First-principles data

* Ru2Co2Al7 intermetallic in C2/m, no. 12: DFT-r2SCAN mean bond length between the Ru site and its 11 nearest neighbours 2.608 Å
* VCrPt6 in P4/mmm: DFT-HSE06 polycrystalline transverse sound velocity 2.263 km/s, Debye temperature from elastic constants 306.8 K
* copper zirconium sulfide (Cu4ZrS4) in I-42m, no. 121: DFT-r2SCAN enthalpy of formation -0.72 eV per atom
* sodium zinc cobalt hydride (NaZnCoH6) in P312, no. 149: SevenNet-0+D3(BJ) (machine-learned potential) volume per atom 8.6 Å³ per atom
* CoRh2Se4 in C2/m, +5.4% shear strain between [001] and [010]: BEEF-vdW density of states within about 0.2 eV of the Fermi energy 0.665 states/eV per atom, DOS spin polarization near EF -17.92 %, maximum spin magnetic moment on a single atom 0.667 μB
* cesium potassium cobalt fluoride (Cs2KCoF6) in Fm-3m, no. 225: DFT-r2SCAN density of states within about 0.2 eV of the Fermi energy 0.832 states/eV per atom, DOS spin polarization near EF -100 %, maximum spin magnetic moment on a single atom 3.216 μB
* Y2CoWO6 in R-3, on the lattice of Y2CoCrO6: r2SCAN-L calculated band gap Eg 0.00 eV
* silver tin antimonide (Ag5SnSb) in P4/mmm, no. 123: DFT-r2SCAN volume per atom 20.8 Å³ per atom
* LiN3 (lithium azide) in R-3m, no. 166: PET-OMAD-S (machine-learned potential) volume per atom 10.8 Å³ per atom
* barium cobalt germanide (BaCo2Ge) in P6_3/mmc, no. 194, at 1.5 GPa: DFT-PBEsol DOS spin polarization near EF -53.33 %, maximum spin magnetic moment on a single atom 0.795 μB, MAE (positive for easy axis) -0.070 meV atom⁻¹, uniaxial magnetocrystalline anisotropy constant Ku (positive for easy axis) -0.573 MJ/m³, orbital magnetic moment of the most magnetic element 0.033 μB
* lead cadmium sulfide (Pb6CdS7) in I4/mmm, no. 139: DFT (LDA) calculated min. direct gap 0.678 eV
* InTeBr in C2/m, no. 12: TPSS hole effective mass mh* harmonically averaged over directions 0.724 m_0
* BaRhO6I in P312, no. 149, at 15 GPa: DFT-HSE06 (remark: doubtful: two programs disagree under PBEsol) calculated band gap Eg 4.07 eV
* Cu4NiCd intermetallic in P4/mmm, no. 123, with the lattice vectors of Pt4NiCd: DFT-PBEsol density of states within about 0.2 eV of the Fermi energy 0.469 states/eV per atom
* indium gallium sulfide (InGaS3) in P6_1, no. 169, uniaxial strain ∥ [0001]: -3%: TASK (remark: doubtful: the k-points may have missed a band edge, or a crossing of bands) calculated band gap Eg 3.49 eV; vs experiment: unstrained InGaS3 (P61): band gap 2.73 eV (imaging spectroscopic ellipsometry)
* C9H3Br2NO2S in C2/c, no. 15: HSE12 calculated band gap Eg 4.07 eV